Simulation summary

Formula; Space group; System; Theory; Remark; Result; measured
AgAlTe2 (silver aluminum telluride); I-42d, #122; -; PBEsol; -; volume 29.9 Å³ per atom; volume 29.31 Å³/atom (diffraction)
CdTe (cadmium telluride); -; under uniaxial strain of +1.6% in the [110] direction; PBEsol; -; "shear modulus (Hill average) 14.10 GPa; Young's modulus (Hill average) 37.90 GPa; energy relative to the unstrained cell 1.005 meV/atom; uniaxial stress, positive in tension 0.622 GPa; Poisson's ratio (Hill average) 0.344"; "unstrained CdTe (F-43m): shear modulus 14.2 GPa, Young's modulus 36.5 GPa; unstrained CdTe (zincblende, F-43m): Poisson's ratio 0.41"
BInN2; P-4m2, #115; -2% isotropic strain within the (001) plane; HSE06@PBE; -; computed band gap 1.91 eV; -
antifluorite magnesium stannide; -; -1% isotropic strain within the (001) plane; PET-OMat-S (machine-learned potential); without LO-TO splitting; top optical phonon 213 cm⁻¹; unstrained Mg2Sn (antifluorite, Fm-3m): highest zone-centre phonon 221 cm⁻¹ (ceramic, 300 K, Raman spectroscopy)
CsYTe2; R-3m; -; PBEsol; -; "density 5.246 g/cm³; mean distance to the nearest neighbour 3.241 Å; lattice constant a 4.461 Å; lattice constant c 26.29 Å; mean distance from the Cs site to its 6 nearest neighbours 3.728 Å"; -
AlGa2N3; I-4m2, #119; -; PBEsol; -; "density 5.215 g/cm³; mean distance to the nearest neighbour 1.921 Å; lattice constant a 3.155 Å; lattice constant c 13.34 Å; mean distance from the N site to its 4 nearest neighbours 1.930 Å"; -
CsCl-type rhodium aluminide; -; -; PBEsol; -; volume 13.1 Å³ per atom; -
CaO (calcium oxide); -; -; PET-OMAD-S (machine-learned potential); -; "Poisson's ratio (Hill average) 0.218; longitudinal speed of sound in a polycrystal 7.839 km/s; transverse speed of sound in a polycrystal 4.705 km/s; elastic Debye temperature 650.2 K"; Poisson's ratio 0.21 (lime), longitudinal speed of sound 7.933 km/s (rock salt, 273 K, Hill average of single-crystal constants, ultrasonic pulse), transverse speed of sound 4.92 km/s (298 K), Debye temperature 654 K (lime, from elastic constants)